Computed values

According to GGA-PBEsol, V₄Ni [C2/m, #12] ((001) biaxial strain, ε = +3%) has a mean density of states in a window of roughly ±0.2 eV centred on E_F of 1.058 states/eV per atom, a ΔE vs. the undeformed cell of 19.93 meV atom⁻¹ and an average in-plane normal stress (+ tensile, − compressive) of 8.857 GPa.
According to HSE06, ZrN [P-62m] has a mean density of states in a window of roughly ±0.2 eV centred on E_F of 0.533 states/eV per atom.
At the BEEF-vdW level, Ir₄Tl₄AlB [C2/m, #12] shows a mean density of states in a window of roughly ±0.2 eV centred on E_F of 0.396 states/eV per atom.
At the SOGGA level, Au₄CuIn [C2/m, #12] shows a mean density of states in a window of roughly ±0.2 eV centred on E_F of 0.308 states/eV per atom.
At the HSE06 level, Mo₃Ir₂Cu₃ [Amm2, #38] shows a mean density of states in a window of roughly ±0.2 eV centred on E_F of 0.680 states/eV per atom.
According to GGA-PBEsol, GaAlNSb [Pmn2₁, #31] has a mean density of states in a window of roughly ±0.2 eV centred on E_F of 0.291 states/eV per atom.
At the r²SCAN level, Ti₄GaSi [I422, #97] shows a mean density of states in a window of roughly ±0.2 eV centred on E_F of 0.796 states/eV per atom, a Drude ħω_p (rms average over x, y and z) of 3.566 eV, an intraband plasma energy for polarisation parallel to the basal plane of 2.800 eV, a Drude plasma energy ħω_p along the c axis of 4.740 eV, an orientationally averaged ρλ figure of merit of 13.33 10⁻¹⁶ Ω m² and a basal-plane ρλ of 19.94 10⁻¹⁶ Ω m².
At the r²SCAN level, L10 NiPt shows a mean density of states in a window of roughly ±0.2 eV centred on E_F of 1.018 states/eV per atom, a mean Fermi speed of 4.144 10⁵ m/s, a degree of spin polarisation around E_F of -62.90 % and a maximum local spin moment of 0.956 μ_B. Experimentally, Ni0.5Pt0.5 (alloy, Fm-3m) has an ordered moment of 0.28 μB (for Ni, magnetic diffuse neutron scattering).